Computed values

- AlAs, in the AlP lattice: GW (G₀W₀@PBE) calculated minimum direct band gap 3.724 eV; vs lab value: unstrained AlAs (zincblende, F-43m): smallest direct gap = 3.03 eV (300 K, excitonic gap, photoluminescence)
- gamma-TiAl [P4/mmm]: DFT-LDA mean atomic volume 15 Å^3/atom
- TaZrC<sub>2</sub> [P4/mmm, tetragonal]: r²SCAN phonon-limited basal-plane resistivity at room temperature 23.04 micro-ohm cm, c-axis ρ<sub>e</sub>-ph at room temperature 16.89 micro-ohm cm, electron-phonon coupling constant λ 0.707, conduction-electron mean free path at room temperature 5.397 nm
- ZrNbC [R3m]: GGA-PBEsol near-Fermi-level density of states (DOS, window half-width ≈ 0.2 eV) 0.670 states/eV per atom, average Fermi velocity 3.822 10⁵ m/s, Voigt–Reuss–Hill shear modulus 43.38 GPa, Young's modulus (Voigt–Reuss–Hill average) 120.0 GPa, C11 303.8 GPa, C12 115.4 GPa
- gamma-VH<sub>2</sub>: GGA-PBEsol ρ 4.871 g cm⁻³, average nearest-neighbour interatomic distance 1.803 angstrom, lattice parameter a 4.164 angstrom, mean distance d<sub>avg</sub> of the 8 nearest atoms from the V site 1.803 angstrom; vs lab value: density = 4.55 g/cm³, a = 4.27 Å (γ, fcc)
- Mn<sub>2</sub>B [I4/mcm, tetragonal]: GGA-PBEsol mean atomic volume 9 Å^3/atom; vs lab value: volume = 9.29 Å³/atom (diffraction)
- SiC [Imm2, orthorhombic]: r²SCAN mean atomic volume 11 Å^3/atom; vs lab value: SiC (24-layer polytype, R3m): volume = 10.37 Å³/atom (diffraction)
- half-Heusler PtHfGe, uniaxial strain ∥ [001]: +1.6%: GGA-PBEsol polycrystalline longitudinal elastic wave velocity v<sub>l</sub> 4.381 km/s, polycrystalline transverse sound velocity 2.245 km/s, Debye characteristic temperature from elastic data 280.0 K
- WGeC2 [P-4m2]: GGA-PBE near-Fermi-level density of states (DOS, window half-width ≈ 0.2 eV) 0.484 states/eV per atom, average Fermi velocity 5.490 10⁵ m/s
- InP, uniaxial strain ∥ [001]: -0.75%: PET-MAD-S 1.6 (machine-learned potential) orientation-averaged phonon thermal conductivity at room temperature 72.70 W m-1 K-1, κ<sub>ph</sub>(300 K) perpendicular to the c axis 73.07 W m-1 K-1, lattice thermal conductivity κ<sub>L</sub> along c at room temperature 71.94 W m-1 K-1, mean phonon thermal conductivity κ<sub>ph</sub> at room temperature, excluding phonon-isotope scattering 73.41 W m-1 K-1; vs lab value: unstrained InP (cubic, F-43m): thermal conductivity = 68 W/(m K) (300 K); unstrained InP (zincblende, F-43m): thermal conductivity = 70 W/(m K) (298 K)
- WSiC<sub>2</sub> [P-4m2, tetragonal]: r²SCAN mean atomic volume 12 Å^3/atom
- TiWC<sub>2</sub> [P-6m2, hexagonal]: r²SCAN mean atomic volume 11 Å^3/atom
- BeF2 [P6222]: HSE06@PBE calculated minimum direct band gap 10.47 eV
- ZnNaAs [P4/nmm, tetragonal], biaxially strained by -2.25% in the (001) plane, cell otherwise fixed: HSE06@PBE calculated E<sub>g</sub> 1.3 eV
- Na<sub>2</sub>O [Fm-3m, cubic]: GGA-PBEsol ν (Hill average) 0.229, polycrystalline longitudinal elastic wave velocity v<sub>l</sub> 6.125 km/s, polycrystalline transverse sound velocity 3.630 km/s, Debye characteristic temperature from elastic data 495.7 K
- Au<sub>2</sub>Ag [I4/mcm, tetragonal]: GGA-PBE mean atomic volume 19 Å^3/atom
- cubic BAs [F-43m, cubic], +4.5% strain along the [111] axis, no transverse cell relaxation: DFT-LDA electron band mass 0.32 m_e
- MgPb<sub>2</sub>Se<sub>2</sub>Te [I4/mmm, tetragonal]: PET-MAD-S 1.6 (machine-learned potential) lowest q = 0 optical phonon frequency ν<sub>opt</sub> (minus sign if imaginary) 27.23 cm⁻¹
- GaSb: GGA-PBEsol Vickers hardness (empirical model) 4.649 GPa, polycrystalline longitudinal elastic wave velocity v<sub>l</sub> 4.080 km/s, polycrystalline transverse sound velocity 2.351 km/s, Debye characteristic temperature from elastic data 254.3 K; vs lab value: Knoop hardness = 450 kgf/mm², or 4.41 GPa (25 g load, orientation-dependent), longitudinal speed of sound = 4.3 km/s, transverse speed of sound = 2.52 km/s, Debye temperature = 266 K (referred to 0 K)
- Pd: WC near-Fermi-level density of states (DOS, window half-width ≈ 0.2 eV) 2.135 states/eV per atom, average Fermi velocity 2.964 10⁵ m/s, direction-averaged Drude plasma frequency 7.456 eV, ρ × λ (directional average) 4.093 10⁻¹⁶ Ω m²; vs lab value: plasma energy = 6.5 eV (crystalline, Drude fit)
- rock-salt CaS [Fm-3m, cubic], uniaxial strain ∥ [001]: -1.2%: GGA-PBEsol (remark: doubtful) electron band mass 0.40 m_e
- MoTaNb [I4mm, tetragonal]: GGA-PBEsol near-Fermi-level density of states (DOS, window half-width ≈ 0.2 eV) 0.875 states/eV per atom, average Fermi velocity 5.282 10⁵ m/s, direction-averaged Drude plasma frequency 7.244 eV, bare in-plane plasma frequency ω<sub>p</sub>,ab 7.741 eV, free-carrier plasma energy in the c direction 6.130 eV, ρ × λ (directional average) 6.455 10⁻¹⁶ Ω m²
- AuSrSb [P6<sub>3</sub>/mmc, hexagonal]: GGA-PBEsol C44 24.01 GPa, ν (Hill average) 0.263, polycrystalline longitudinal elastic wave velocity v<sub>l</sub> 3.422 km/s, polycrystalline transverse sound velocity 1.940 km/s, Debye characteristic temperature from elastic data 213.2 K
- AlB2-type HfB<sub>2</sub>: PET-OMAD-S (machine-learned potential) mean atomic volume 10 Å^3/atom; vs lab value: volume = 9.90 Å³/atom (diffraction)